1. BaLaTi2N5 (P4/mmm): LAK computed band gap 0.00 eV
2. antifluorite K2ReCl6 (Fm-3m): GW (G0W0@r²SCAN) (remark: not the ground state) computed band gap 3.78 eV
3. PbLa2SrO6 (R-3, No. 148): HSE06 computed band gap 3.97 eV
4. LiHTe (Pmc2_1, No. 26), (100) in-plane biaxial strain of +0.75%: rev-vdW-DF2 computed band gap 1.89 eV
5. Ga2Te3 (P6_1, No. 169): HSE06 computed band gap 1.44 eV [lab value: Ga2Te3 (defect zincblende, F-43m): band gap = 1.35 eV]
6. Pb4MgS3Se2 (I4/mmm, No. 139): HSE06 computed band gap 1.42 eV
7. WSn2Se4Te2 (P3m1, No. 156): HSE06 computed band gap 0.00 eV
8. alpha-oxygen (O), ε_biax = -4.5% in the (100) plane, all other strains zero: r²SCAN0 (remark: doubtful: the cells may differ in a second way, such as a distortion that only some of them made, so their differences needn't come from the stated change) computed band gap 5.59 eV
9. C7H8S (P2_1, No. 4), ε_biax = +3.6% in the (010) plane, all other strains zero: M08-HX computed band gap 6.81 eV
10. W2Se (C2/m, No. 12): GFN1-xTB (tight binding) computed band gap 0.00 eV
11. InS (Fm-3m, No. 225), under an applied pressure of 1.5 GPa: HSE12s computed band gap 0.00 eV [lab value: InS (orthorhombic, Pnnm) at ambient pressure: band gap = 1.9 eV]
12. Nb5W (P4/mmm): LDA computed band gap 0.00 eV
13. C3H12AlN (R3m, No. 160), at the lattice parameters of C3H12GaN: HSE06+D3 computed band gap 6.65 eV
14. SnGe3Se3Te (Amm2, No. 38), (100) in-plane biaxial strain of +2%: TASK computed band gap 0.53 eV
15. Ba2CdF6 (I4/mmm), on the lattice of Ba2MgF6: HSE06 computed band gap 5.55 eV
16. SnC2N2Te2 (P-1, No. 2): LAK computed band gap 1.90 eV
17. HfZr6In (Amm2), -0.8% uniaxial strain along [001]: HSE06 computed band gap 0.00 eV
18. Pb2RuLiO6 (I4/m, No. 87): r²SCAN+rVV10 computed band gap 0.00 eV
19. PbSrO3 (Imma, No. 74): TASK computed band gap 0.82 eV [lab value: PbSrO3 (Pnma): band gap = 1.76 eV (optical)]
20. Rb2O8IBr (I-4m2): rev-vdW-DF2 computed band gap 2.72 eV
21. Ca3Se2S (Pm, No. 6): HSE06 computed band gap 3.38 eV
22. CaSiCl6 (R-3, No. 148): r2SCAN computed band gap 3.91 eV
23. 2H-WTe2, under an applied pressure of 2 GPa: DD-RSH-CAM computed band gap 1.06 eV [lab value: WTe2 (6-layer polytype, Pmn21): band gap = 0.03 eV (film, doped, 2 layers, 10 K, ARPES)]
24. PtSr2I (P2_1/m, No. 11): PBEsol computed band gap 0.00 eV
25. In2YKI6 (R3, No. 146): r²SCAN-L computed band gap 2.78 eV
26. C10H8Br2Fe (P2_1, No. 4), under an applied pressure of 4 GPa: r²SCAN+D3(BJ) computed band gap 3.13 eV
27. Cu3Au-type SnPt3, shear strain of +5.4% between the [110] and [001] directions: r²SCAN+SOC computed band gap 0.00 eV
28. Ti4K2O9 (C2/m, No. 12), uniaxial [010] strain of +2.4%, laterally clamped: HSE06 computed band gap 4.84 eV [lab value: unstrained Ti4K2O9 (C2/m): band gap = 3.54 eV (optical absorption edge)]
29. SnGePb6 (Pmm2), at 1.5 GPa: OFR2 computed band gap 0.00 eV
30. Pb4SnSe2Te3 (R3m): HSE06 computed band gap 0.72 eV
31. Al4InP4As (I-4, No. 82): HSE06 computed band gap 2.33 eV
32. MnH2 (Fm-3m, No. 225): HSE06 computed band gap 0.00 eV